First-principles data

orthorhombic CrHfSi(001) (No. 62) (film 11.7 angstroms in thickness) was studied in HSE06, where its work function Φ equals 4.24 eV. Within PET-OMAD-S (machine-learned potential), hexagonal AuC2Ti4Zn (No. 187) is found to have a G_Hill of 65.10 GPa, an isotropic Young's modulus in the Voigt–Reuss–Hill (VRH) scheme of 168.7 GPa, a C11 of 247.0 GPa, a C12 of 94.10 GPa, a C13 of 81.60 GPa and a C33 of 233.0 GPa. Within r2SCAN+D4, a neutral As-on-Ga antisite defect (site 1 of 2) in monoclinic AlAs6Ga2In3 (No. 6) (24-atom supercell, elemental reference states) is found to have a formation energy of 2.08 eV. Within HISS, a Cl atom occupying a S lattice site (site 1 of 2) in tetragonal CS3Y4 (No. 139) (1/12 substitution) is found to have a near-Fermi-level density of states (DOS, window half-width ≈ 0.4 eV) of 0.261 states/eV per atom. An isolated sheet of trigonal AlPSSi (No. 156) (number of layers: 2) was studied in r2SCAN+D3(BJ)-ATM (remark: doubtful), where its electron affinity equals 5.24 eV. An isolated sheet of triclinic Bi3S4Sb3Te5 (No. 1) (number of layers: 2) was studied in rVV10, where its electron effective mass equals 0.12 m_0. monoclinic ordered AgBS0.5Se1.5 (No. 5) was studied in r²SCAN, where its electron effective mass equals 0.30 m_0. Within PET-OMAD-S (machine-learned potential), rhombohedral Al4PtRu(11-20) (No. 166) (film 4.1 angstroms in thickness) is found to have a surface energy γ of 1.40 J/m². tetragonal ordered Ta0.625Nb0.375(110) (No. 123) (film 7.0 angstroms in thickness) was studied in r²SCAN, where its calculated VBM–CBM gap equals 0.00 eV. A neutral Zn vacancy (site 1 of 3) in Ba2Zn4InGe3 (P-4m2) (30-atom cell) was studied in BEEF-vdW, where its near-Fermi-level density of states (DOS, window half-width ≈ 0.4 eV) equals 0.344 states/eV per atom. An Al atom occupying a Cd lattice site in trigonal BiBr6CdCs (No. 149) (1/6 substitution) was studied in HSE06, where its calculated width of the largest electronic gap close to EF equals 3.356 eV, its cell spin magnetic moment equals 1 Bohr magnetons and its maximum site-projected spin moment equals 0.142 Bohr magnetons. HfZrAl (P63/mmc) was studied in r2SCAN-L, where its mean atomic volume equals 20.1 Å³/atom. Within optB88-vdW, a Cd atom occupying a W lattice site in alpha-tungsten diphosphide (1/12 substitution) (remark: doubtful: it includes the strain energy of another functional's geometry) is found to have a ΔE_sub of 3.24 eV. orthorhombic AlCaNi(010) (No. 57) (film 3.7 angstroms in thickness) was studied in GGA-PBEsol, where its near-Fermi-level density of states (DOS, window half-width ≈ 0.2 eV) equals 0.678 states/eV per atom. Within GGA-PBEsol, B1 neodymium phosphide(001) (film 8.7 angstroms in thickness) is found to have a calculated VBM–CBM gap of 0.00 eV. A Te atom occupying a P lattice site (site 1 of 2) in monoclinic ordered GaP0.25As0.25Sb0.5 (No. 8) (1/4 substitution) was studied in HSE06, where its calculated width of the largest electronic gap close to EF equals 0.765 eV and its calculated occupied-unoccupied gap equals 0.000 eV. Zn substituting for In (site 2 of 5) in NiAg8In5 (Amm2) (10% Zn) was studied in r²SCAN, where its near-Fermi-level density of states (DOS, window half-width ≈ 0.4 eV) equals 0.330 states/eV per atom. Within HSE06, a neutral Hf vacancy defect (site 3 of 3) in trigonal ordered Hf0.75Zr0.25Sb0.5As0.5 (No. 156) (32-atom supercell, elemental reference states) (remark: doubtful: it includes the strain energy of another functional's geometry) is found to have a formation energy of 2.38 eV. Within PBEsol+D3(BJ), tetragonal Ba2Zn(101) (No. 140) (film 13.7 angstroms in thickness) (remark: doubtful: it includes the strain energy of another functional's geometry) is found to have a surface energy γ of 0.58 J/m². Within vdW-DF-cx, cubic Co2SiZn(110) (No. 225) (film 3.9 angstroms in thickness) (remark: doubtful: the average over energy may be far from the value at the Fermi level itself, and can even change the other way) is found to have a near-Fermi-level density of states (DOS, window half-width ≈ 0.2 eV) of 1.604 states/eV per atom. Within TM, a neutral interstitial N atom in orthorhombic In3Mg2Rh (No. 51) (24-atom host supercell) is found to have a near-Fermi-level density of states (DOS, window half-width ≈ 0.4 eV) of 0.333 states/eV per atom. rhombohedral C4Hf2TaV (No. 166) was studied in PBEsol+DMFT, where its long-time d-shell moment in the paramagnet (maximum over sites) equals 0.160 Bohr magnetons and its largest instantaneous d-shell moment m_inst equals 1.744 Bohr magnetons. Within SOGGA, orthorhombic BaCaGe(100) (No. 62) (film 12.7 angstroms in thickness) (remark: doubtful: it includes the strain energy of another functional's geometry) is found to have a surface energy γ of 0.89 J/m². Within r2SCAN+SOC, a neutral vanadium-on-Ti antisite defect (site 2 of 4) in triclinic N6Ti4VZr (No. 1) (36-atom supercell, elemental reference states) (remark: doubtful: it includes the strain energy of another functional's geometry) is found to have a formation energy of 1.54 eV. The (110) surface of TiRhCu (I4mm) (11.1 Å film) was studied in HSE06 (remark: doubtful: it includes the strain energy of another functional's geometry), where its surface energy γ equals 2.01 J/m². Within MACE-MPA-0+D3(BJ) (machine-learned potential), monoclinic ordered WS1.5Te0.5 (No. 10) is found to have a bulk modulus B0 of 69 GPa. Within HSE06, beta-sodium borohydride(001) (No. 137) (film 11.6 angstroms in thickness) is found to have a valence band maximum below the vacuum level of 7.74 eV. Within r²SCAN, tetragonal Mo4TaW4(100) (No. 139) (film 9.5 angstroms in thickness) is found to have a work function Φ of 4.14 eV. Within HISS, a P atom occupying an O lattice site (site 5 of 5) in monoclinic lutetium pyrosilicate (Lu2Si2O7) (No. 11) (1/28 substitution) (remark: doubtful) is found to have a calculated width of the largest electronic gap close to EF of 2.398 eV. Experimentally, undoped Lu2Si2O7 (C2/m) has an optical gap of 7.15 eV (10 K, exciton peak in synchrotron VUV luminescence excitation). Within HSE06, orthorhombic Au3Ca2Y(010) (No. 65) (film 15.2 angstroms in thickness) is found to have a calculated VBM–CBM gap of 0.00 eV. Within r²SCAN, a Si atom occupying a C lattice site in tetragonal C4Nb4Ti (No. 87) (1/16 substitution) is found to have a unit-cell parameter a of 7.087 Å, a lattice parameter c of 4.524 Å, an average nearest-neighbor distance at the 6-coordinate dopant site of 2.394 Å and a volume change per atom of 2.838 %. Within GGA-PBEsol, a Cd atom occupying an Ag lattice site in monoclinic AgRhTe4 (No. 10) (1/4 substitution) is found to have a ΔE_sub of -0.17 eV.